LDA predicts that fluorite-type Sn2Pt has a Poisson's ratio (Hill average) of 0.387, a longitudinal speed of sound in a polycrystal of 3.736 km/s, a transverse speed of sound in a polycrystal of 1.605 km/s and an elastic Debye temperature of 192.5 K.

PBEsol gives Si a Poisson's ratio (Hill average) of 0.231, a Vickers hardness (empirical estimate) of 9.300 GPa, a longitudinal speed of sound in a polycrystal of 8.700 km/s, a transverse speed of sound in a polycrystal of 5.149 km/s and an elastic Debye temperature of 624.8 K. Measurements on it find a Poisson's ratio of 0.28 (298 K), a Vickers hardness of 12 GPa, a longitudinal speed of sound of 8.43 km/s (approximate), a transverse speed of sound of 5.35 km/s (298 K, isotropic average from elastic moduli) and a Debye temperature of 625 K (approximate value).

PBEsol gives L12 NiFe3 (Pm-3m) (remark: doubtful) a Poisson's ratio (Hill average) of 0.244, a longitudinal speed of sound in a polycrystal of 5.677 km/s, a transverse speed of sound in a polycrystal of 3.302 km/s and an elastic Debye temperature of 498.0 K.

PBEsol predicts that cubic Al4ZnCdO8 (F-43m) has a Poisson's ratio (Hill average) of 0.316, a longitudinal speed of sound in a polycrystal of 7.874 km/s, a transverse speed of sound in a polycrystal of 4.083 km/s and an elastic Debye temperature of 630.6 K.

PBE predicts that cubic AlInO3 (Pm-3m) (at the lattice parameters of YAlO3) has a Poisson's ratio (Hill average) of 0.302, a longitudinal speed of sound in a polycrystal of 6.845 km/s, a transverse speed of sound in a polycrystal of 3.642 km/s and an elastic Debye temperature of 558.0 K.

PBEsol predicts that cubic TlZr3 (Pm-3n) has a Poisson's ratio (Hill average) of 0.278, a longitudinal speed of sound in a polycrystal of 4.494 km/s, a transverse speed of sound in a polycrystal of 2.491 km/s and an elastic Debye temperature of 295.9 K.

PBEsol gives cubic WBaO3 (Pm-3m) a Poisson's ratio (Hill average) of 0.294, a longitudinal speed of sound in a polycrystal of 6.022 km/s, a transverse speed of sound in a polycrystal of 3.251 km/s and an elastic Debye temperature of 459.1 K.

AM05 gives FeSi-type RuSi (P213) a Poisson's ratio (Hill average) of 0.288, a longitudinal speed of sound in a polycrystal of 6.902 km/s, a transverse speed of sound in a polycrystal of 3.769 km/s and an elastic Debye temperature of 534.4 K.

LDA gives cubic P2O3 (Fd-3m) a Poisson's ratio (Hill average) of 0.198, a longitudinal speed of sound in a polycrystal of 3.014 km/s, a transverse speed of sound in a polycrystal of 1.850 km/s and an elastic Debye temperature of 245.2 K.

PBEsol gives cubic TaMgO3 (Pm-3m) a Poisson's ratio (Hill average) of 0.398.

LAK predicts that cubic ZrPbO3 has a Poisson's ratio (Hill average) of 0.281, a longitudinal speed of sound in a polycrystal of 5.943 km/s, a transverse speed of sound in a polycrystal of 3.279 km/s and an elastic Debye temperature of 443.6 K.

PBE gives cubic TiSiO4 (F-43m) (at the lattice parameters of ZrSiO4) a Poisson's ratio (Hill average) of 0.279, a longitudinal speed of sound in a polycrystal of 8.044 km/s, a transverse speed of sound in a polycrystal of 4.453 km/s and an elastic Debye temperature of 514.4 K.

PBE predicts that cubic SrSnO3 (Pm-3m) has a Poisson's ratio (Hill average) of 0.243, a longitudinal speed of sound in a polycrystal of 6.526 km/s, a transverse speed of sound in a polycrystal of 3.800 km/s and an elastic Debye temperature of 521.9 K.

PBE predicts that cubic WO3 (Pm-3m) has a Poisson's ratio (Hill average) of 0.269, a longitudinal speed of sound in a polycrystal of 7.652 km/s, a transverse speed of sound in a polycrystal of 4.299 km/s and an elastic Debye temperature of 590.9 K. In experiments on WO3 (phase not stated), the Debye temperature is 380 K (1 to 55 K, calorimetric, heat capacity).

r2SCAN+D3(BJ) predicts that zinc-blende GaP (F-43m) has a Poisson's ratio (Hill average) of 0.232, a Vickers hardness (empirical estimate) of 8.942 GPa, a longitudinal speed of sound in a polycrystal of 6.372 km/s, a transverse speed of sound in a polycrystal of 3.763 km/s and an elastic Debye temperature of 457.4 K. Measurements on it find a Poisson's ratio of 0.31 (single crystal), a Knoop hardness of 945 kgf/mm² (sphalerite, 25 g load), a longitudinal speed of sound of 6.32 km/s (298 K), a transverse speed of sound of 3.75 km/s and a Debye temperature of 445 K (zincblende).

rev-vdW-DF2 gives half-Heusler NiScSb (F-43m) a Poisson's ratio (Hill average) of 0.240, a longitudinal speed of sound in a polycrystal of 5.459 km/s, a transverse speed of sound in a polycrystal of 3.194 km/s and an elastic Debye temperature of 397.0 K.